DFT results

| crystal | space group | system | functional | remark | result | expt. |
|---|---|---|---|---|---|---|
| ThCdNAs | R-3m | uniaxially strained by +1.5% along [11-20] | r2SCAN | - | mean atomic volume 21 Å³/atom | - |
| Au2SiSb | R-3m | - | MS-B86bl | - | N(E) within ~0.2 eV of EF 0.389 states/eV per atom; Fermi velocity averaged over the Fermi surface 10.88 10⁵ m/s | - |
| VNb2Mo5 intermetallic | I4/mmm | - | PET-OMAD-S (machine-learned potential) | without LO-TO splitting | highest Γ-point phonon frequency 272 cm⁻¹ | - |
| BaSr2Mg intermetallic | Fm-3m | - | r2SCAN | - | volumetric mass density 3.119 g cm⁻³; average nearest-neighbor distance 3.876 angstrom; unit-cell parameter a 8.952 angstrom; average nearest-neighbor distance at the 8-coordinate Sr site 3.876 angstrom | - |
| Mg2Sc2S2Se3 | P-3m1 | using the Mg2Ga2S2Se3 cell parameters | DD-RSH-CAM | - | calculated VBM–CBM gap 2.1 eV | - |
| PtSn2 intermetallic | I4/mcm | - | LDA | - | calculated VBM–CBM gap 0.0 eV | - |
| Sr2Hf3O8 | C2/m | - | PBEsol | - | E_form -3.4 eV/atom | - |
| YTeI | P4/nmm | - | LDA | - | electron effective mass 0.46 m₀ | - |
| lithium yttrium arsenide Li3YAs2 | C2/m | - | PBEsol | - | mean atomic volume 17 Å³/atom | - |
| Ti4PtZn intermetallic | P4/mmm | - | r2SCAN | - | mean atomic volume 16 Å³/atom | - |
| Ta3Ru4Cu intermetallic | Pmmm | [001] axis strained by +4.5%, remaining dimensions unchanged | HSE06 | - | N(E) within ~0.2 eV of EF 0.095 states/eV per atom; energy relative to the unstrained structure 34.68 meV atom⁻¹; stress along the uniaxial loading direction (positive for tension) 15.74 GPa | - |
| Mg2NiCu3 intermetallic | R-3m | using the Mg2IrCu3 cell parameters | PBEsol | - | N(E) within ~0.2 eV of EF 0.333 states/eV per atom; directionally averaged bare plasma frequency 4.955 eV; free-carrier plasma energy in the ab plane 5.599 eV; Drude plasma energy ħω_p along the c axis 3.308 eV; ρ0λ averaged over transport directions 13.74 10⁻¹⁶ Ω m²; basal-plane resistivity scaling figure of merit (ρ0λ) 11.09 10⁻¹⁶ Ω m² | - |
| mercury molybdenum oxide HgMoO4 | C2/c | - | HSE06 | - | unit-cell parameter a 11.17 angstrom; lattice parameter b 6.295 angstrom; length of lattice vector c 5.167 angstrom; volumetric mass density 7.041 g cm⁻³; average nearest-neighbor distance 1.831 angstrom; β (conventional cell) 110.6 degrees | a = 11.282, b = 6.055, c = 5.154 Å (structure determination, on the paper's own axes) |
| NbIr3 intermetallic | Pm-3m | - | PET-OMAD-S (machine-learned potential) | - | Hill-averaged shear modulus GH 191.2 GPa; E_Hill 474.3 GPa; elastic stiffness coefficient c11 493.6 GPa; elastic stiffness coefficient c12 209.5 GPa; elastic stiffness coefficient c44 233.4 GPa; Poisson's ratio (Voigt–Reuss–Hill average) 0.240 | - |
| MnGa2In6 intermetallic | P-62m | - | r2SCAN | - | magnetic moment per atom 0.4 μB/atom | - |
| indium oxide In2O3 | Pnma | - | rev-vdW-DF2 | doubtful: it includes the strain energy of another functional's geometry | E_form -1.5 eV/atom | In2O3 (Ia-3): formation enthalpy = -930.9 kJ/mol (298 K) |
| TaCuAl intermetallic | Imma | - | r2SCAN | - | mean atomic volume 14 Å³/atom | - |
| Ba4SnSiTe8 | Pm | - | r2SCAN | - | volumetric mass density 5.143 g cm⁻³; average nearest-neighbor distance 2.883 angstrom; unit-cell parameter a 7.814 angstrom; lattice parameter b 7.782 angstrom; length of lattice vector c 9.588 angstrom; β (conventional cell) 108.1 degrees | - |
| NbRh2Hg | I4/mmm | +2% biaxial strain in the (001) plane | r2SCAN | - | frequency of the lowest Γ-point optical mode (negative values denote imaginary frequencies) 94.03 cm⁻¹ | - |
| Ti4RhPd | P4/mmm | -1% biaxial strain in the (001) plane | AM05 | - | mean atomic volume 15 Å³/atom | - |
| Ba3Ca5Cd2 intermetallic | P1 | - | r2SCAN | - | E_form -0.1 eV/atom | - |
| rubidium rhodium telluride RbRhTe2 | R3m | - | r2SCAN | doubtful | orientationally averaged effective hole mass (harmonic average) 0.776 m₀ | - |
| gold lanthanum oxide AuLaO2 | R-3m | - | r2SCAN | - | total (electronic + ionic) dielectric constant 13 | - |
| Cs2Ag2HfSe2S2 | C2 | - | HSE06 | - | volumetric mass density 5.147 g cm⁻³; average nearest-neighbor distance 2.755 angstrom; unit-cell parameter a 14.37 angstrom; lattice parameter b 6.313 angstrom; length of lattice vector c 6.274 angstrom; β (conventional cell) 90.28 degrees | - |
| CuAu-ordered CuInS2 | P-4m2 | +1% biaxial strain in the (001) plane | BEEF-vdW | without LO-TO splitting | highest Γ-point phonon frequency 278 cm⁻¹ | unstrained CuInS2 (I-42d): highest zone-centre phonon = 328 cm⁻¹ (infrared spectroscopy) |
| zirconium indium nitride Zr2InN | R-3m | - | HSE06 | - | E_form -1.2 eV/atom | - |
| Y4SeO3F4 | I4mm | - | PBEsol | doubtful: the cell and its end members may not have kept one structure | YOF–YSeF mixing energy (P4/nmm endmembers as reference) 224.3 meV atom⁻¹ | - |
| NbPtCu intermetallic | P-6m2 | - | r2SCAN | - | unit-cell parameter a 4.345 angstrom; length of lattice vector c 2.722 angstrom; volumetric mass density 13.12 g cm⁻³; average nearest-neighbor distance 2.580 angstrom | - |
| TiNbRh4Al2 intermetallic | Pmm2 | using the TiNbCo4Al2 cell parameters | r2SCAN | - | λe-ph 0.453; mean free path le of conduction electrons at room temperature 3.490 nm | - |
| Al4N2PAs | Pmm2 | - | PBEsol | - | mean atomic volume 15 Å³/atom | - |
| RuCuZn2 intermetallic | P4/mmm | - | MACE-MPA-0 (machine-learned potential) | - | elastic stiffness coefficient c44 109.0 GPa; Poisson's ratio (Voigt–Reuss–Hill average) 0.323; isotropic aggregate VP 5.028 km s⁻¹; vt (polycrystal) 2.573 km s⁻¹; Debye temperature from elastic constants 361.7 K | - |
| indium gallium antimonide InGaSb2 | P3m1 | - | r2SCAN | - | mean atomic volume 32 Å³/atom | - |